Simulation summary

HSE06@PBE predicts that a 2D sheet of Sn2NBr (uniaxial ΔL/L0 = +0.8% along the in-plane direction orthogonal to a shortest lattice vector) has a computed smallest direct gap of 1.206 eV.
r2SCAN gives MoWS2Te2 [No. 8] a computed smallest direct gap of 1.255 eV.
PBE0@PBE predicts that ordered In0.5Al1.5O3 [No. 146] has a computed smallest direct gap of 6.296 eV.
HSE06@PBE gives NbTaY2O8 [No. 115] a computed smallest direct gap of 4.321 eV.
GW (G₀W₀@LDA) gives 1T-HfS2 [P-3m1] (-2% uniaxial strain along [1-100]) a computed smallest direct gap of 2.765 eV.
HSE06@PBE gives a 2D sheet of Ga5InTe5Se (biaxial strain ε∥ = +2.25%) a computed smallest direct gap of 1.807 eV.
GW (G₀W₀@PBE) predicts that ordered Mg0.75Zn0.25O [No. 156] has a computed smallest direct gap of 3.864 eV.
r2SCAN predicts that GaAlAg2S4 [No. 82] has a computed smallest direct gap of 2.043 eV.
PBEsol predicts that ordered Ge0.25Si0.75 [No. 42] (under uniaxial strain of -1.5% in the [001] direction, other dimensions fixed) (remark: doubtful: the gap is so narrow that the bands may be crossed or inverted) has a computed smallest direct gap of 0.220 eV.
r2SCAN gives WO3 [No. 63] (under uniaxial strain of +3.6% in the [001] direction, other dimensions fixed) a computed smallest direct gap of 1.506 eV. Experimentally, unstrained WO3 (P21/c) has a smallest direct gap of 3.5 eV (direct optical gap, photoelectrochemical).
MS2 gives hexacelsian (Al2BaSi2O8) [No. 147] a computed smallest direct gap of 5.505 eV.
rev-vdW-DF2 predicts that a 2D sheet of SnS2 has a computed smallest direct gap of 1.743 eV.
LAK predicts that Al5InN6 [No. 155] has a computed smallest direct gap of 3.058 eV.
GW (G₀W₀@PBE) predicts that ScInN2 [P4/mmm] has a computed smallest direct gap of 1.106 eV.
HSE06 predicts that wurtzite InSb [P63mc] has a computed smallest direct gap of 0.295 eV. Experiment gives InSb (zinc blende, F-43m) a band gap of 0.24 eV.
LAK predicts that Ga3AsSb2 [No. 44] has a computed smallest direct gap of 0.616 eV.
HSE06 gives TiSi3O8 [Immm] a computed smallest direct gap of 3.594 eV.
WC gives Al5AgSe8 [No. 216] a computed smallest direct gap of 0.364 eV.
HSE06@PBE gives TlGaSeTe [Fmmm] (+1% uniaxial strain along [100]) a computed smallest direct gap of 0.877 eV.
WC gives rocksalt RbF [No. 225] a computed smallest direct gap of 5.558 eV. Experiment gives it a band gap of 10.3 eV (rock salt, mostly low-temperature values).
HSE06@PBE gives Hf2PbSrO6 [No. 38] (under uniaxial strain of -2.4% in the [010] direction, other dimensions fixed) a computed smallest direct gap of 4.617 eV.
GW (G₀W₀@PBE) predicts that ordered MgBr1.5I0.5 [No. 156] (uniaxial strain ∥ [11-20]: +3%) has a computed smallest direct gap of 4.663 eV.
WC gives AlInO3 [No. 12] (under uniaxial strain of +4.5% in the [001] direction, other dimensions fixed) a computed smallest direct gap of 2.193 eV.
PBE0@PBE gives InAlPAs [P3m1] (-0.5% biaxial strain in the (0001) plane) a computed smallest direct gap of 2.639 eV.
HSE06@PBE gives AlInS3 [No. 167] a computed smallest direct gap of 2.010 eV.
vdW-DF-cx gives Mo2W2S3Se5 [No. 156] (under 6 GPa) a computed smallest direct gap of 1.423 eV.
HSE06 gives ZnCd5S6 [No. 156] (-0.5% biaxial strain parallel to (0001)) a computed smallest direct gap of 2.342 eV.
GLLB-SC gives ZnCd2MgTe4 [No. 8] (-1% biaxial strain parallel to (001)) a computed smallest direct gap of 1.885 eV.
HSEsol predicts that W3MoSe4Te4 [P3m1] has a computed smallest direct gap of 0.927 eV.
PBE gives ZnTe [No. 186] (under uniaxial strain of +1.5% in the [11-20] direction, other dimensions fixed) a computed smallest direct gap of 1.278 eV. Experimentally, unstrained ZnTe (F-43m) has a band gap of 2.39 eV (2 K).
PBEsol predicts that wurtzite SiGe [P63mc] has a computed smallest direct gap of 0.388 eV.
PBEsol predicts that Zn2Hg2S3Se [No. 156] has a computed smallest direct gap of 0.179 eV.